DFT results

According to hybrid DFT (HSE06), Cu3GeP7 (space group P2_1/m) has a calculated E_g (direct) of 0.83 eV.

At the r2SCAN+U level, Ca5CuO6 (space group C2/m) shows a calculated E_g (direct) of 1.65 eV.

According to hybrid DFT (HSE06), barium metavanadate (BaV2O6) (space group C222) has a calculated E_g (direct) of 4.40 eV and a calculated band gap including spin-orbit coupling of 4.34 eV.

At the hybrid DFT (HSE06) level, Mg3NiO4 (space group Pm-3m) shows a calculated E_g (direct) of 5.49 eV, a mass density of 4.42 g cm⁻³ and an energy relative to the most stable decomposition products of -5 meV atom⁻¹.

At the hybrid DFT (HSE06) level, Bi2Ge2S5 (space group P-3m1) shows a calculated E_g (direct) of 0.93 eV.

According to hybrid DFT (HSE06), HfTeSe4 (space group P2/m) has a calculated E_g (direct) of 1.17 eV.

According to hybrid DFT (HSE06), MgZnTeSe (space group P3m1) has a calculated E_g (direct) of 2.52 eV, a calculated band gap including spin-orbit coupling of 2.23 eV, a mass density of 4.41 g cm⁻³ and an energy relative to the most stable decomposition products of 26 meV atom⁻¹.

At the r2SCAN+rVV10 level, HgCd4Se4S (space group Imm2) shows a calculated E_g (direct) of 0.71 eV.

At the r2SCANh level, SrMg2P2 (space group P-3m1) shows a calculated E_g (direct) of 3.11 eV, a mass density of 2.84 g cm⁻³ and an energy relative to the most stable decomposition products of -127 meV atom⁻¹.

According to hybrid DFT (HSE06), AgBiO2 (space group P2_1/m) has a calculated E_g (direct) of 2.89 eV.

According to DFT (r2SCAN), TiSi2O6 (space group C2/c) has a calculated E_g (direct) of 3.91 eV.

At the hybrid DFT (HSE06) level, BiSbTeSe2 (space group R3m) shows a calculated E_g (direct) of 0.57 eV and a calculated band gap including spin-orbit coupling of 0.12 eV. In experiments on BiSbTeSe2 (alloy, R-3m), the band gap is 0.26 eV (5 K, onset of infrared transmittance). In experiments on BiSbTeSe2 (tetradymite solid solution, R-3m), the band gap is 0.3 eV (77 K, scanning tunneling spectroscopy).

According to hybrid DFT (HSE06), Tl3Sb2Cl9 (space group Pnma) has a calculated E_g (direct) of 3.26 eV.

At the HSE06+D3 level, Cu2MgGeSe4 (space group I-42m) shows a calculated E_g (direct) of 1.44 eV, a calculated band gap including spin-orbit coupling of 1.36 eV, a mass density of 5.13 g cm⁻³ and an energy relative to the most stable decomposition products of 20 meV atom⁻¹.

According to hybrid DFT (HSE06), Mn3Ga2O8 (space group C2/m) has a calculated E_g (direct) of 2.64 eV.

According to r2SCAN+rVV10, sulfuryl fluoride (SO2F2) (space group P4_12_12) has a calculated E_g (direct) of 7.11 eV.